Task: estimate the PBEsol result for lanthanum substituting for magnesium in ordered Mg0.25Cd0.75O in Amm2 (sublattice concentration 1/4).
Answer: calculated widest gap near the Fermi level 0.395 eV and calculated gap between filled and empty levels 0.000 eV

Task: estimate the HSE06@PBE result for Ga4TeSe2S in P3m1.
Answer: calculated widest gap near the Fermi level 1.208 eV and calculated gap between filled and empty levels 1.208 eV

In the lab, Ga0.25Al0.75N (alloy, wurtzite, P63mc) shows a band gap of 5.25 eV (film, 300 K, deep-UV photoluminescence).
Task: estimate the HSE06 result for scandium substituting for aluminum (site 2 of 3) in ordered Ga0.25Al0.75N in Pm (16.7% Sc-doped).
Answer: calculated widest gap near the Fermi level 4.747 eV and calculated gap between filled and empty levels 4.747 eV

Task: estimate the PBE result for arsenic substituting for oxygen in matlockite-type LaOCl (sublattice concentration 1/8).
Answer: calculated widest gap near the Fermi level 1.959 eV and calculated gap between filled and empty levels 0.246 eV

Q: What does PBEsol0 give for half-Heusler TiPtSn in F-43m?
A: The calculated widest gap near the Fermi level is 2.054 eV and the calculated gap between filled and empty levels is 2.054 eV.

In experiments on undoped InBO3 (calcite type, R-3c), the band gap is 5.3 eV (powder).
Q: What does r2SCAN give for F substituting for O in calcite-type InBO3 in R-3c (1 in 24)?
A: The calculated widest gap near the Fermi level is 3.115 eV and the calculated gap between filled and empty levels is 0.000 eV.

Task: estimate the PBE0@PBE result for the neutral hydrogen interstitial in ordered Na0.5Li0.5C in C2 (calculated in a cell of 24 atoms).
Answer: calculated widest gap near the Fermi level 3.248 eV, calculated gap between filled and empty levels 3.248 eV, net spin moment of the cell 1 μB and largest spin moment on one atom 0.216 μB

Task: estimate the r²SCANh result for PbSrHfTiO6 in Pmm2.
Answer: calculated widest gap near the Fermi level 3.585 eV and calculated gap between filled and empty levels 3.585 eV

Q: What does HSE06 give for a neutral Se vacancy (site 2 of 3) in Mo3WS5Se3 in P3m1 (36-atom cell)?
A: The calculated widest gap near the Fermi level is 0.863 eV and the calculated gap between filled and empty levels is 0.863 eV.

Q: What does PBEsol give for Sc3InN4 in P4/mmm?
A: The calculated widest gap near the Fermi level is 0.240 eV and the calculated gap between filled and empty levels is 0.240 eV.

In experiments on InP0.6As0.4 (alloy, F-43m), the band gap is 0.93 eV (film, 4 K, photoluminescence).
Q: What does SCAN give for the neutral hydrogen interstitial in ordered InP0.6As0.4 in Cm (calculated in a cell of 30 atoms)?
A: The calculated widest gap near the Fermi level is 0.430 eV and the calculated gap between filled and empty levels is 0.000 eV.

Q: What does HSE03 give for sulfur substituting for iodine in ordered RbBr0.5I0.5 in P4/mmm (sublattice concentration 1/8)?
A: The calculated widest gap near the Fermi level is 2.921 eV, the calculated gap between filled and empty levels is 1.592 eV, the net spin moment of the cell is 1 μB and the largest spin moment on one atom is 0.507 μB.

Q: What does PBEsol give for a neutral aluminum vacancy in ordered Al0.75Ga0.25P in P-43m (calculated in a cell of 32 atoms) (remark: doubtful: the moment doesn't fit the electron count, so bands are partly filled on this k-mesh)?
A: The calculated widest gap near the Fermi level is 1.102 eV and the calculated gap between filled and empty levels is 0.000 eV.

Q: What does HSE06@PBE give for a neutral sulfur vacancy (next to 3 W) in WMoS2Te2 in P3m1 (calculated in a cell of 24 atoms)?
A: The calculated widest gap near the Fermi level is 0.842 eV and the calculated gap between filled and empty levels is 0.842 eV.

Q: What does HSE06@PBE give for a neutral oxygen vacancy in cubic double perovskite Ba2ZnWO6 (calculated in a cell of 40 atoms)?
A: The calculated widest gap near the Fermi level is 2.309 eV and the calculated gap between filled and empty levels is 2.142 eV.

Task: estimate the PBE result for K6BiSbS8 in Cm.
Answer: calculated widest gap near the Fermi level 1.512 eV and calculated gap between filled and empty levels 1.252 eV

In experiments on Sb4S3Se3 (alloy, Pnma), the band gap is 1.33 eV (nanostructure, optical absorption).
Q: What does revPBE+D3(BJ) give for As substituting for Se (5-fold site) in Sb4S3Se3 in Pmc21 (1 in 12) (remark: doubtful: the moment doesn't fit the electron count, so bands are partly filled on this k-mesh)?
A: The calculated widest gap near the Fermi level is 0.772 eV and the calculated gap between filled and empty levels is 0.000 eV.

Q: What does HSE06@PBE give for SnSi7C8 in Pm?
A: The calculated widest gap near the Fermi level is 2.423 eV and the calculated gap between filled and empty levels is 2.423 eV.

In experiments on BiI (C2/m), the band gap is 0.09 eV (ARPES).
Q: What does vdW-DF give for beta-BiI?
A: The calculated widest gap near the Fermi level is 0.626 eV and the calculated gap between filled and empty levels is 0.626 eV.

Q: What does HSE06 give for tungsten substituting for molybdenum in wolframite-type MnMoO4 (sublattice concentration 1/4) (remark: doubtful)?
A: The calculated widest gap near the Fermi level is 1.644 eV.

Q: What does PBE+D3(BJ) give for Cu2S3O12 in R-3?
A: The calculated widest gap near the Fermi level is 5.115 eV and the calculated gap between filled and empty levels is 0.024 eV.

Task: estimate the HSE06@PBE result for neutral antisite indium on the gallium sublattice (site 1 of 2) in Ga2AlInO6 in R3 (calculated in a cell of 40 atoms).
Answer: calculated widest gap near the Fermi level 4.251 eV and calculated gap between filled and empty levels 4.251 eV

Task: estimate the r²SCAN+D4 result for neutral antisite indium on the aluminum sublattice (site 2 of 2) in InGaAl2O6 in Cm (calculated in a cell of 30 atoms).
Answer: calculated widest gap near the Fermi level 3.312 eV and calculated gap between filled and empty levels 3.312 eV

Measurements on GaAlO3 (alloy, R-3c) find a band gap of 6.45 eV (film, XPS energy-loss onset).
Task: estimate the PBE0@PBE result for indium substituting for gallium in monoclinic GaAlO3 in C2/m (sublattice concentration 1/6).
Answer: calculated widest gap near the Fermi level 5.712 eV and calculated gap between filled and empty levels 5.712 eV